Q: What does r2SCAN+rVV10 give for the (10-14) face of lithium nitrate (R-3c)?
A: The ionization energy is 7.30 eV.

Task: estimate the r2SCAN+rVV10 result for the (001) face of K1 O8 S2 Sc1 (C2/m).
Answer: ionization energy 5.87 eV

Task: estimate the r²SCAN result for the (0001) face of Cu1 S2 Sc1 (R-3m).
Answer: ionization energy 5.21 eV

Q: What does r²SCAN give for the (001) face of Ag1 In1 Te3 Zn1 (C222)?
A: The ionization energy is 5.28 eV.

Q: What does r²SCAN give for the (110) face of trilead tetraoxide (Pbam)?
A: The ionization energy is 5.51 eV.

Q: What does r²SCAN give for the (100) face of Ca1 Ge1 O5 Ti1 (C2/c)?
A: The ionization energy is 6.91 eV.

Task: estimate the r2SCAN+rVV10 result for the (100) face of tetragonal lithium indate.
Answer: ionization energy 5.65 eV

Experiment gives the (110) surface of GaAs (F-43m) an ionisation energy of 5.47 eV ((110) face).
Task: estimate the r²SCAN result for the (110) face of zinc blende gallium monoarsenide.
Answer: ionization energy 5.15 eV

Task: estimate the r²SCAN result for the (100) face of O3 Pd1 Sr2 (C2/c).
Answer: ionization energy 2.92 eV

Q: What does r2SCAN+U give for the (10-2) face of Li2 Mn1 Ni1 O8 P2 (P21/m)?
A: The ionization energy is 5.74 eV.

Q: What does r²SCAN give for the (11-1) face of ordered Hf0.5Zr0.5O2 (P21/c)?
A: The ionization energy is 7.18 eV.

Task: estimate the r²SCAN result for the (110) face of cubic antiperovskite Ca3PN.
Answer: ionization energy 1.96 eV

Task: estimate the r2SCAN+rVV10 result for the (001) face of In1 O3 Ta1 (C2/m).
Answer: ionization energy 5.19 eV

Q: What does r2SCAN+U give for the (121) face of perovskite thulium cobaltite (spin polarization neglected) (remark: 4f levels left out)?
A: The ionization energy is 6.21 eV.

Q: What does r²SCAN give for the (100) surface of CaBeSe2 (Fdd2)?
A: The ionization energy is 5.07 eV.

Q: What does r²SCAN give for the (100) face of La1 Mg1 O6 Sr1 Ta1 (P21)?
A: The ionization energy is 6.43 eV.

Q: What does r²SCAN give for the (001) face of Cr2 Fe1 Se4 (C2/m)?
A: The ionization energy is 5.21 eV.

Task: estimate the r²SCAN result for the (010) surface of Mg2InPN4 (Pmn21).
Answer: ionization energy 4.29 eV

Task: estimate the r²SCAN result for the (210) face of Ac1 Ga1 O3 (Pm-3m).
Answer: ionization energy 5.43 eV

Task: estimate the r²SCAN result for the (10-2) face of Ba4 O1 P2 (P21/c).
Answer: ionization energy 2.29 eV

Task: estimate the r2SCAN+rVV10 result for the (010) surface of RbScF4 (Cmcm).
Answer: ionization energy 7.30 eV

Task: estimate the r²SCAN result for the (100) face of La3 N1 Te3 (Pnma).
Answer: ionization energy 5.09 eV

Task: estimate the r²SCAN result for the (110) face of In5 La3 O12 (Ia-3d).
Answer: ionization energy 5.80 eV

Q: What does r²SCAN give for the (105) surface of Mg5Se4S (Immm)?
A: The ionization energy is 5.64 eV.